Simulation summary

Within HSE, Ti6HfAl (P-6m2) is found to have a ΔE_f of -0.06 eV/atom.
monoclinic CsBe2Cl5 (C2) was studied in r²SCAN, where its average ε_∞ equals 2.603 and its n_avg (long-wavelength limit, mean over directions) equals 1.613.
monoclinic MnVCo6In4 (C2/m) was studied in GGA-PBEsol, where its ⟨d⟩ from the In site to its 14 NNs equals 2.803 Å.
orthorhombic TaW3N4 (Cmm2) was studied in optPBE-vdW, where its near-Fermi-level density of states (DOS, window half-width ≈ 0.2 eV) equals 0.457 states/eV per atom.
Within r2SCAN+D3(BJ), hexagonal YCuIn (P-62m) is found to have a near-Fermi-level density of states (DOS, window half-width ≈ 0.4 eV) of 0.463 states/eV per atom.
Experiment gives LaCuOS (P4/nmm) a band gap of 3.1 eV. Within MS0, orthorhombic LaCuOS (Cmme) is found to have a calculated energy gap of 1.53 eV.
Within GGA-PBEsol, CaBeF4 (I41/a) is found to have an elastic constant C33 of 129.7 GPa, an elastic constant C44 of 43.80 GPa, a VRH Poisson's ratio of 0.296, a polycrystalline longitudinal sound velocity of 6.757 km/s, a S-wave velocity of the polycrystalline material of 3.635 km/s and a θ_D^el of 546.9 K.
Hf4Au4InGa3 (P-43m) (at 4 GPa) was studied in DFT-LDA, where its calculated minimum direct band gap equals 0.551 eV.
orthorhombic ordered In0.6Al0.4P0.4As0.6 (Imm2) (+3% shear, axes [100] and [001]) was studied in MS0, where its strain-induced change in total energy equals 3.192 meV per atom and its stress in shear equals 1.457 GPa.
Within r2SCAN+D3(BJ)-ATM, LaScGeO5 (C2/c) is found to have a directionally averaged hole effective mass (harmonic mean) of 1.125 m_e.
Within r2SCAN+D3(BJ)-ATM, cubic Fr2LuAgBr6 (Fm-3m) is found to have a calculated minimum direct band gap of 4.120 eV.
In experiments on Sn2S3 (ottemannite, Pnma), the density is 4.87 g/cm³ (synthetic). Within rVV10, monoclinic Sn2S3 (C2/m) is found to have an a of 6.819 Å, a unit-cell parameter b of 3.949 Å, a lattice parameter c of 9.001 Å, a D_calc of 4.571 g cm⁻³, an average distance from each atom to its closest neighbor of 2.702 Å and an avg. distance from S to its 3 NNs of 2.732 Å.
In3GaN4 (R3m) was studied in HSE (remark: doubtful: it includes the strain energy of another functional's geometry), where its ΔE_f equals -0.01 eV/atom.
Within MACE-MPA-0 (machine-learned potential), tetragonal BaCuSn3 (I4mm) (-0.5% isotropic strain within the (100) plane) is found to have a lowest Γ-point phonon frequency excluding acoustic modes (imaginary reported as negative) of 58.05 1/cm.
Within r2SCAN-L, tetragonal Ag2TeBr4I2 (I4/m) is found to have a calculated energy gap of 0.76 eV.
Experiment gives SrMoO4 (I41/a) a density of 4.662 g/cm³ (298 K) and a = 5.391, c = 12.012 Å (tetragonal scheelite, 300 K, powder XRD). scheelite-type SrMoO4 (I41/a) was studied in r²SCAN, where its D_calc equals 4.686 g cm⁻³, its average distance from each atom to its closest neighbor equals 1.909 Å, its a equals 5.411 Å, its lattice parameter c equals 11.98 Å and its avg. distance from Sr to its 8 NNs equals 2.598 Å.